Computed values

Calculations on WTi3Si3Ge in Pm, No. 6 with LDA yield a DOS near E_F (about ±0.2 eV) of 0.523 states/eV per atom.

With SG4, we obtain for BaPtIn5 in P4/mmm, No. 123 a DOS near E_F (about ±0.2 eV) of 0.379 states/eV per atom.

Calculations on CoGe2 in Pnnm, No. 58 (on the lattice of IrGe2) with r²SCAN yield a DOS near E_F (about ±0.2 eV) of 0.360 states/eV per atom and a maximum atom-resolved spin moment of 0.924 μ_B.

With r²SCAN, we obtain for AgInTe2 in I-42d a V/N of 34.1 Å3/atom. When AgInTe2 (I-42d) is measured, the volume is 33.02 Å³/atom (diffraction).

Calculations on ZnSiN2 in R3m, No. 160 with PBEsol+U yield an electron effective mass of 0.26 mₑ.

With GGA-PBEsol, we obtain for CuMg3Zn2 in Amm2, No. 38 (on the lattice of AgMg3Zn2) a lowest zone-center optical phonon frequency (negative if imaginary) of 73.47 cm^-1.

With MACE-MPA-0 (machine-learned potential), we obtain for Si4S7O in P1, No. 1 (remark: without LO-TO splitting) a maximum zone-center phonon frequency (no LO-TO splitting) of 899 cm^-1.

Calculations on RbBiIn2I6 in R3, No. 146 with HISS (remark: without LO-TO splitting) yield a maximum zone-center phonon frequency (no LO-TO splitting) of 111 cm^-1.

Calculations on IrCuAl2 in Fm-3m, No. 225 with GGA-PBEsol yield a K_0 of 185 GPa.

Calculations on BAl3P2As2 in Pmm2, No. 25 with SCAN+rVV10 yield a formation energy of -0.39 eV per atom.

Calculations on Na2S2O5 in P21/m with GGA-PBEsol yield an electron effective mass of 1.64 mₑ.

With HSEsol, we obtain for AgNCO in P2_1/m, No. 11 a theoretical energy band gap of 4.39 eV.

With PBE0, we obtain for Be2CdSSe2 in Cmc2_1, No. 36 (on the lattice of Be2ZnSSe2) a theoretical energy band gap of 4.55 eV.

With SevenNet-l3i5 (machine-learned potential), we obtain for ZrSe in P4/nmm, No. 129 a V/N of 21.4 Å3/atom.

Calculations on NiAs-type MgSe with MACE-MPA-0 (machine-learned potential) yield an energy relative to wurtzite of 26.66 meV/atom.

Calculations on Zr3Ti in Pm-3m, No. 221 with GGA-PBEsol yield a K_0 of 100 GPa.

With r²SCAN, we obtain for In4GaBAs6 in C222, No. 21 a cell length a of 5.778 Å, a b-axis length of 17.69 Å, a lattice parameter c of 5.784 Å, a ρ of 5.556 g cm⁻³ and an average nearest-neighbor distance of 2.419 Å.

Calculations on LaRu2GeP in I4mm, No. 107 with PET-OMat-S (machine-learned potential) (remark: without LO-TO splitting) yield a maximum zone-center phonon frequency (no LO-TO splitting) of 348 cm^-1.

Calculations on Ga4AlAs3N2 in C2, No. 5 with GGA-PBEsol (remark: doubtful) yield a static dielectric constant ε_0 of 16.2.

Calculations on TiS in P63/mmc (+4.5% shear strain between [11-20] and [1-100]) with GGA-PBEsol yield a lowest zone-center optical phonon frequency (negative if imaginary) of 249.2 cm^-1.

With r²SCAN+rVV10, we obtain for WTaTiC3 in P-6 a V/N of 10.9 Å3/atom.

Calculations on WNi3Ga2 in P4/mmm, No. 123 with HSE yield a formation energy of -0.21 eV per atom.

Calculations on Zr2Ta2C3Si in Imm2, No. 44 with GGA-PBEsol yield a formation energy of -0.45 eV per atom.

Calculations on TaFe2Al in Fm-3m, No. 225 (on the lattice of VFe2Al) with r²SCAN yield a magnetic moment of 0.00 μB/atom.

With PET-MAD-S 1.6 (machine-learned potential), we obtain for Ge4S7Te in R3m a K_0 of 55 GPa.

With GGA-PBEsol, we obtain for Sr2LaRuO6 in P-1, No. 2 (remark: not the ground state) a formation energy of -2.43 eV per atom.

With PET-OMAD-S (machine-learned potential), we obtain for GaB3Sb2As2 in Cm, No. 8 an isotropic shear modulus μ (Hill approximation) of 63.63 GPa, a polycrystalline Young's modulus (Hill) of 156.1 GPa, a Poisson's ratio ν_H in the Hill approximation of 0.227, an empirical-model Hv of 9.608 GPa, a polycrystalline longitudinal sound velocity of 5.566 km/s and a transverse sound velocity v_t of the polycrystalline aggregate of 3.308 km/s.

With PET-OMAD-S (machine-learned potential), we obtain for MnP-type WP in Pnma (+4.5% biaxial strain in the (001) plane) a lowest zone-center optical phonon frequency (negative if imaginary) of 114.8 cm^-1.

With EAM (force field), we obtain for Co2NiPt2Cu in I4/mmm, No. 139 an isotropic shear modulus μ (Hill approximation) of 56.19 GPa, a polycrystalline Young's modulus (Hill) of 153.6 GPa, a maximum zone-centre phonon frequency ω_max of the modelled cell of 267.4 cm^-1, a Co2Pt3Cu–Co2Ni3Cu mixing energy (P4/mmm endmembers as reference) of -19.43 meV/atom, a Poisson's ratio ν_H in the Hill approximation of 0.367 and a polycrystalline longitudinal sound velocity of 4.311 km/s.

Calculations on W3MoO8 in Pmm2, No. 25 with HLE17 yield an electron effective mass of 0.72 mₑ.

Calculations on Pb5Au2O8 in I4/mmm, No. 139 with GGA-PBEsol yield an isotropic shear modulus μ (Hill approximation) of 23.78 GPa, a polycrystalline Young's modulus (Hill) of 65.97 GPa, a second-order elastic constant C11 of 131.8 GPa, a second-order elastic constant C12 of 123.5 GPa, a second-order elastic constant C13 of 56.68 GPa and a second-order elastic constant C33 of 147.0 GPa.

Calculations on Tl2NbIO6 in R3m, No. 160 with BEEF-vdW yield a formation energy of -1.34 eV per atom.